Computed values

compound	space group	system	method	lattice thermal conductivity in its best direction at 300 K by the Boltzmann equation in r2SCAN [W/(m K)]	mean lattice thermal conductivity with one isotope of each element at 300 K by the Boltzmann equation in r2SCAN [W/(m K)]	share of the heat-carrying phonons' scattering that is by four-phonon collisions at 300 K by the Boltzmann equation in r2SCAN [%]	free path beyond which half of the heat is carried at 300 K by the Boltzmann equation in r2SCAN [nm]	lattice thermal conductivity along a at 300 K by the Boltzmann equation in r2SCAN [W/(m K)]	lattice thermal conductivity along b at 300 K by the Boltzmann equation in r2SCAN [W/(m K)]	experiment
tetragonal Mg3Pb2Ca2Tl2Ge4Se16	I-42d, No. 122	temperature: 300	r2SCAN meta-GGA	0.33	0.32	17.0	19.1	0.33	0.33	-
tetragonal MgLiKSiS4	I-4, No. 82	temperature: 300	r²SCAN+rVV10	3.43	2.95	10.0	18.3	3.43	3.43	-
monoclinic LuTe2	C2/m, No. 12	temperature: 300	r2SCAN meta-GGA	4.49	3.51	9.9	31.0	1.54	4.42	-
InGa3N4	Pmn21	temperature: 300	r2SCAN meta-GGA	84.75	84.98	4.1	392.2	79.11	68.58	In0.25Ga0.75N (alloy, P63mc): thermal conductivity = 2.8 W/(m K) (film, 608 nm, 295 K, time-domain thermoreflectance)